Within PET-OMat-S (machine-learned potential), Cu1 Mg1 Ru1 Zr1 (P4mm) is found to have a shear modulus (Hill average) of 46.09 GPa, a Young's modulus (Hill average) of 120.3 GPa, an elastic constant C11 of 169.2 GPa, an elastic constant C12 of 81.17 GPa, an elastic constant C13 of 77.52 GPa and an elastic constant C33 of 126.4 GPa.
Within GGA-PBEsol, Cs2TaOCl5 (I4mm) is found to have a mean electron mass of 1.50 electron masses.
Hf2RuPd (Fm-3m) was studied in optB88-vdW, where its elastic constant C44 equals 62.07 GPa, its Poisson's ratio (Hill average) equals 0.399, its longitudinal speed of sound in a polycrystal equals 4.196 km/s, its transverse speed of sound in a polycrystal equals 1.720 km/s and its elastic Debye temperature equals 222.6 K.
Within MACE-MPA-0 (machine-learned potential), Cu1 Ru2 W1 (Fm-3m) is found to have a lowest optical phonon at the zone centre (negative if imaginary) of 130.2 cm⁻¹.
Bi1 S2 Sb3 Te4 (R3m) was studied in r2SCAN+D3(BJ), where its volume equals 30.0 Å³ per atom.
Within MACE-MPA-0 (machine-learned potential), Al4 Co5 Sn1 (P4/mmm) is found to have an elastic constant C44 of 108.2 GPa, a Poisson's ratio (Hill average) of 0.286, a longitudinal speed of sound in a polycrystal of 6.522 km/s, a transverse speed of sound in a polycrystal of 3.570 km/s and an elastic Debye temperature of 514.2 K.
Bi2 Ge1 Te4 (R-3m) (ε_[0001] = -1.5%, uniaxial) was studied in GFN1-xTB (tight binding), where its volume equals 28.1 Å³ per atom. In experiments on unstrained Bi2 Ge1 Te4 (R-3m), the volume is 29.61 Å³/atom (diffraction).
Ge1 Ti2 Zn1 (I4/mmm) was studied in GGA-PBEsol, where its density of states within about 0.2 eV of the Fermi level equals 0.696 states/eV per atom, its mean Fermi velocity equals 3.433 10⁵ m/s, its shear modulus (Hill average) equals 70.87 GPa, its Young's modulus (Hill average) equals 180.5 GPa, its elastic constant C11 equals 189.8 GPa and its elastic constant C12 equals 101.0 GPa.
Cu1 Hf2 Nb2 (I4/mmm) was studied in HISS, where its calculated band gap equals 0.00 eV.
Ga6 Hf1 La3 Sc2 (Cmmm) was studied in PET-MAD-S 1.6 (machine-learned potential), where its volume equals 22.3 Å³ per atom.
Within r²SCAN, cesium germanium bromide (CsGeBr3) (Pnma) is found to have a calculated band gap of 2.89 eV.
Within PET-OMAD-S (machine-learned potential), AgAlS2 (P3m1) is found to have a volume of 17.9 Å³ per atom. As measured, it has a volume of 18.14 Å³/atom (diffraction).
ordered BaSe0.75Te0.25 (I4/mmm) was studied in PBE0, where its calculated band gap equals 3.31 eV.
Ag4 Ca1 Sr5 Zn2 (C2/m) (under 8 GPa pressure) was studied in SevenNet-0 (machine-learned potential), where its lowest optical phonon at the zone centre (negative if imaginary) equals 20.44 cm⁻¹.
Cd1 Na1 Rb1 Te2 (I-4m2) was studied in GGA-PBEsol (remark: without LO-TO splitting), where its top optical phonon equals 206 cm⁻¹.
C5P4 (R3c) was studied in HSE06+D3(BJ), where its calculated smallest direct gap equals 3.521 eV.